We ran HLE17 on NbPt$_{2}$Se$_{2}$STe$_{3}$ (Cm) and found that its near-Fermi-level density of states (DOS, window half-width ≈ 0.4 eV) is 0.615 states/eV per atom. When Cs2InBiI6 (R3) is calculated with HSE06 (remark: doubtful), the volume is 50.3 Å3/atom. When In$_{2}$Ga$_{4}$Te$_{3}$S$_{3}$ (Cm) is calculated with SCAN+rVV10, the E$_{form}$ is -0.49 eV atom⁻¹. When In-site Si in Pd$_{5}$In$_{2}$Ge (Pbam) (1 in 8) is calculated with PET-MAD-S 1.6 (machine-learned potential), the substitution energy E$_{sub}$ is 0.06 eV. We ran EAM (force field) on PdTi (P21/m) (remark: doubtful) and found that its volume is 16.6 Å3/atom. Experimentally, PdTi (Pm-3m) has a volume of 16.08 Å³/atom (diffraction). When copper(II) tantalate (CuTa$_{2}$O$_{6}$) (P-1) is calculated with HSE12s (remark: not the ground state), the computed electronic band gap is 4.80 eV. As measured, CuTa2O6 (phase not stated) has a band gap of 2.4 eV (approximate). We ran LDA on CsRbInBiI6 (R3) (remark: doubtful) and found that its mixing energy relative to Cs$_{2}$InBiI$_{6}$ and Rb$_{2}$InBiI$_{6}$ in the R3 structure is 1.839 meV per atom. We ran r²SCAN on SnAs (P63/mmc) and found that its lattice parameter a is 3.993 Å, its unit-cell parameter c is 7.014 Å, its ρ is 6.638 g/cm^3, its average nearest-neighbor distance is 2.897 Å and its shortest interatomic distance is 2.897 Å. We ran r2SCAN+SOC on Y$_{5}$Au$_{4}$Al (P4/mmm) and found that its near-Fermi-level density of states (DOS, window half-width ≈ 0.2 eV) is 0.497 states/eV per atom. When TiV$_{2}$Ir (110) (F-43m) (4.3 Å film) is calculated with r²SCAN, the near-Fermi-level density of states (DOS, window half-width ≈ 0.2 eV) is 1.077 states/eV per atom. When S-site Se (site 1 of 2) in Sc$_{6}$Ge$_{2}$PS$_{3}$ (P-1) (1 in 9) is calculated with PBEsol, the substitution energy E$_{sub}$ is 0.56 eV. We ran BEEF-vdW on Pd$_{8}$In$_{2}$Bi (Cmmm) and found that its near-Fermi-level density of states (DOS, window half-width ≈ 0.4 eV) is 0.419 states/eV per atom. When Se-site Cr (site 1 of 3) in zirconium triselenide (ZrSe$_{3}$) (P2$_{1}$/m) (1 in 24) is calculated with HSE06 (remark: doubtful: the moment doesn't fit the electron count, so bands are partly filled on this k-mesh), the computed energy gap between occupied and unoccupied states is 0.000 eV, the M$_{tot}$ per cell is 3.001 μB and the largest atomic spin magnetic moment is 3.592 μB. We ran HSE06 on a free-standing 2D crystal of MnSeTe (P3m1) (1 layer) and found that its near-Fermi-level density of states (DOS, window half-width ≈ 0.2 eV) is 0.303 states/eV per atom, its spin polarization ratio near the Fermi energy is 68.63 % and its largest atomic spin magnetic moment is 3.870 μB. We ran r2SCAN+rVV10 on NaSnGaF$_{6}$ (P312) and found that its computed max. energy gap near E$_{F}$ is 3.990 eV and its computed energy gap between occupied and unoccupied states is 3.990 eV. We ran HISS on a free-standing 2D crystal of ZrSnTe$_{4}$ (P2/m) (2 layers) and found that its computed electronic band gap is 0.00 eV. When a neutral missing Se atom (site 8 of 8) in Pt$_{5}$SSe$_{8}$Te (P3m1) (45-atom cell) is calculated with rev-vdW-DF2, the near-Fermi-level density of states (DOS, window half-width ≈ 0.4 eV) is 0.269 states/eV per atom. When Mn$_{2}$Fe$_{4}$Ni (R-3m) is calculated with PBEsol, the volume is 10.1 Å3/atom. We ran r2SCAN+rVV10+SOC on TaMo5Pt10 (Immm) (remark: doubtful: it includes the strain energy of another functional's geometry) and found that its mixing energy relative to Mo$_{3}$Pt$_{5}$ and Ta$_{3}$Pt$_{5}$ in the Cmmm structure is 27.03 meV per atom. We ran PBEsol+DMFT on Ni-site W in 2H-barium nickel trioxide (1 in 6) and found that its largest long-lived d-shell local moment in the paramagnetic state is 0.906 μB and its largest equal-time local magnetic moment of any d shell is 1.327 μB. We ran SCAN on H$_{2}$MnOCl$_{2}$ (Pnma) and found that its largest atomic spin magnetic moment is 4.550 μB. We ran HSE06 on a neutral Ge antisite on the Te site (next to 2 Ag, 1 Ge and 3 Sn) in Ag$_{2}$Sn$_{3}$GeTe$_{6}$ (P-1) (36-atom cell) and found that its near-Fermi-level density of states (DOS, window half-width ≈ 0.4 eV) is 0.294 states/eV per atom. When GdHg (110) (Pm-3m) (15.7 Å film) is calculated with HSE06, the computed electronic band gap is 0.00 eV. We ran r2SCAN+rVV10 on a neutral Sc self-interstitial in Sc$_{3}$InO$_{2}$ (Pmmn) (24-atom cell) and found that its near-Fermi-level density of states (DOS, window half-width ≈ 0.4 eV) is 0.543 states/eV per atom. We ran PBEsol+DMFT on Ta-site W in TaCo$_{3}$ (I4/mmm) (1 in 8) and found that its largest long-lived d-shell local moment in the paramagnetic state is 0.470 μB and its largest equal-time local magnetic moment of any d shell is 1.502 μB. We ran PBEsol on Al$_{4}$P$_{3}$As (11-20) (P3m1) (9.7 Å film) and found that its valence band maximum below the vacuum level is 5.65 eV. We ran HSE06 on Sm$_{3}$SbO$_{3}$ (C2/m) (remark: doubtful: the k-mesh, or the interpolation on it, may be too coarse) and found that its magnetic moment is 2.20 μB per atom. When a neutral missing N atom (site 2 of 2) in In$_{6}$N$_{2}$P$_{3}$Sb (Pm) (24-atom cell) is calculated with optB88-vdW, the near-Fermi-level density of states (DOS, window half-width ≈ 0.4 eV) is 0.183 states/eV per atom. When a neutral missing Ni atom (next to 2 Fe and 10 Ni) in FeNi$_{7}$ (I4/mmm) (32-atom cell) is calculated with r²SCAN, the near-Fermi-level density of states (DOS, window half-width ≈ 0.4 eV) is 0.860 states/eV per atom, the spin polarization ratio near the Fermi energy is -67.75 %, the M$_{tot}$ per cell is 31.61 μB and the largest atomic spin magnetic moment is 3.204 μB. When Ge-site Cu in thortveitite-type scandium digermanate (C2/m) (25% Cu) is calculated with LDA, the M$_{tot}$ per cell is 3 μB and the largest atomic spin magnetic moment is 0.905 μB. When CaAuIn (100) (Pnma) (7.3 Å film) is calculated with v2-sregTM, the near-Fermi-level density of states (DOS, window half-width ≈ 0.2 eV) is 0.617 states/eV per atom. We ran HSE06 on a neutral missing Sr atom in KSrBr$_{3}$ (R-3) (30-atom cell) and found that its mean outward NN displacement Δr around the defect is -0.620 Å and its largest atomic shift in the host crystal is 4.440 Å.